We ran LDA on GeSi3 (space group P-4m2) (+1.6% uniaxial strain along [100]) and found that its energy relative to the unstrained structure is 2.418 meV per atom and its uniaxial stress (tension positive) is 2.394 GPa.

We ran r²SCAN+SOC on Ti3Co2Ir3 (space group P-62m) and found that its density of states N(E) averaged over approximately EF ± 0.2 eV is 0.894 states/eV per atom.

When TiNb2WP4 (space group Pmm2) is calculated with PET-OMat-S (machine-learned potential), the lowest ω_opt(Γ) (< 0 if imaginary) is 89.29 1/cm.

When ZrWS2Te2 (space group P3m1) is calculated with vdW-DF2, the formation energy from the elements is -0.69 eV atom⁻¹.

When MgSnBi2 (space group I-42d) is calculated with PET-OMat-S (machine-learned potential), the formation energy from the elements is 0.03 eV atom⁻¹.

We ran r2SCAN on LiTiPdGa (space group F-43m) and found that its unit cell dimension a is 6.096 angstrom, its mass density is 6.772 g/cm3 and its average nearest-neighbor distance is 2.640 angstrom.

When Rb3AuCl2 (space group I4/mmm) is calculated with PET-OMat-S (machine-learned potential), the lowest ω_opt(Γ) (< 0 if imaginary) is 21.36 1/cm.

When scheelite-type yttrium orthoarsenate is calculated with HSE06, the mass density is 5.425 g/cm3, the average nearest-neighbor distance is 1.799 angstrom, the unit cell dimension a is 4.990 angstrom, the cell parameter along the c axis is 11.21 angstrom and the average of the 8 shortest interatomic distances from the Y site is 2.368 angstrom. In the lab, it shows a = 4.982, c = 11.207 Å (single crystal, single-crystal X-ray diffraction). In the lab, YAsO4 (chernovite, I41/amd) shows a density of 4.87 g/cm³.

When LuC3O6H3 (space group R3m) is calculated with PBEsol (remark: without LO-TO splitting), the highest optical phonon frequency at Γ is 2952 1/cm.

When FrOsF6 (space group R-3m) is calculated with HSE06, the max. atomic spin moment ms is 1.727 μB.

We ran PBEsol on Ag2AlBSe4 (space group I-4) and found that its C33 is 84.99 GPa, its C44 is 14.94 GPa, its polycrystalline Poisson's ratio ν (Hill average) is 0.386, its aggregate compressional wave velocity VP is 4.149 km/s, its transverse sound velocity vt of the polycrystalline aggregate is 1.786 km/s and its elastic-constant Debye temperature TD is 216.8 K.

When MgMn3SeTe3 (space group C2) is calculated with PET-OMat-S (machine-learned potential), the formation energy from the elements is -0.35 eV atom⁻¹.

When HfPtSSe3 (space group P3m1) (+1.5% biaxial strain in the (0001) plane) is calculated with HSE06+D3, the unit cell dimension a is 3.735 angstrom, the cell parameter along the c axis is 11.56 angstrom, the mass density is 7.638 g/cm3, the average nearest-neighbor distance is 2.545 angstrom, the shortest S–neighbor distance in the first coordination shell is 2.546 angstrom and the longest S–X distance (X = first-shell neighbor) is 2.546 angstrom.

We ran HSE06 on Cs2NaLi3F6 (space group C2) (remark: doubtful) and found that its harmonic average of the effective mass of holes over crystal directions is 1.627 m0.

When TiCoMo (space group Imma) is calculated with PBEsol, the formation energy from the elements is -0.12 eV atom⁻¹.

We ran HSE06 on Sr2Ca2SiGeO8 (space group C2) and found that its mass density is 3.967 g/cm3, its average nearest-neighbor distance is 1.899 angstrom, its unit cell dimension a is 6.343 angstrom, its cell length b is 10.12 angstrom, its cell parameter along the c axis is 7.058 angstrom and its lattice angle β of the conventional cell is 116.5 deg.